K2PdP2 (Cmcm): theory against experiment

### Density
| source | value | notes |
|---|---|---|
| measured | 3.142 g/cm³ | K2PdAs2 type, X-ray |
| HSEsol | 3.18 g/cm³ | calculated |
| GGA-PBE | 3.01 g/cm³ | calculated |
| HSE06 | 3.06 g/cm³ | calculated |
| r²SCAN | 3.1 g/cm³ | calculated |
| r2SCAN+rVV10 | 3.19 g/cm³ | calculated |

### Volume
| source | value | notes |
|---|---|---|
| measured | 26.05 Å³/atom | diffraction |
| HSE06 | 26.78 Å³/atom | calculated |
| r²SCAN | 26.38 Å³/atom | calculated |
| HSEsol | 25.76 Å³/atom | calculated |
| r2SCAN+rVV10 | 25.7 Å³/atom | calculated |
| GGA-PBE | 27.21 Å³/atom | calculated |